{"formula": "monoclinic Mn2AlP", "sg": "P21", "xc": "PET-OMat-S (machine-learned potential)", "lowest ω_opt(Γ) (< 0 if imaginary) [cm^-1]": 162.5}
{"formula": "fluorite-type SnO2", "xc": "rigid-ion Morse (force field)", "GH [GPa]": 99.45, "Young's modulus E in the Hill approximation [GPa]": 261.1, "single-crystal elastic constant C11 [GPa]": 616.2, "single-crystal elastic constant C12 [GPa]": 40.72, "single-crystal elastic constant C44 [GPa]": 39.40, "measured": "SnO2 (P42/mnm): shear modulus 101 GPa (single crystal, Voigt-Reuss-Hill average of ultrasonic elastic constants), Young's modulus 236 GPa (298 K)"}
{"formula": "orthorhombic Si3GeSn2", "sg": "Imm2", "xc": "MACE-MPA-0 (machine-learned potential)", "lowest ω_opt(Γ) (< 0 if imaginary) [cm^-1]": 51.76}
{"formula": "monoclinic Hf3Zr2TiN6", "sg": "C2/m", "case": "uniaxially strained by +3.6% along [001]", "xc": "PET-OMAD-S (machine-learned potential)", "total energy per atom referenced to zero strain [meV atom⁻¹]": 13.85, "σ (uniaxial, tension positive) [GPa]": 10.77}
{"formula": "trigonal Ga2NP", "sg": "P3m1", "xc": "DFT (PBE)", "unit-cell parameter a [Å]": 3.555, "c [Å]": 5.900, "D_calc [g/cc]": 4.744, "mean nearest-neighbor separation [Å]": 2.090, "minimum distance from N to its nearest neighbors [Å]": 1.978, "longest N–neighbour distance in the first coordination sphere [Å]": 2.126}
{"formula": "rhombohedral Ba2BiSbO6", "sg": "R-3", "xc": "DFT (r2SCAN)", "computed bandgap energy [eV]": 2.34}
{"formula": "PbBi2Se4", "case": "sheet", "xc": "HSE06+D3(BJ)", "EA [eV]": 4.89}
{"formula": "TaW", "sg": "Cmmm", "xc": "PW91", "average volume per atom [Å³/atom]": 17.0}
{"formula": "monoclinic ZrPt3Si3Ge", "sg": "Pm", "xc": "PET-OMAD-S (machine-learned potential)", "lowest ω_opt(Γ) (< 0 if imaginary) [cm^-1]": 35.60}
{"formula": "wurtzite AlAs", "sg": "P63mc", "case": "+3% biaxial strain in the (0001) plane", "xc": "CHGNet 0.3.0 (machine-learned potential)", "lowest ω_opt(Γ) (< 0 if imaginary) [cm^-1]": 25.26}
{"formula": "hexagonal WTiS2Se2", "sg": "P-6m2", "xc": "LDA (VWN)", "mean density of states in a window of roughly ±0.2 eV centred on EF [states/eV per atom]": 0.238}
{"formula": "MoSi2-type Hf2Cu", "sg": "I4/mmm", "xc": "PET-MAD-S 1.6 (machine-learned potential)", "average volume per atom [Å³/atom]": 18.4, "measured": "volume 18.64 Å³/atom (diffraction)"}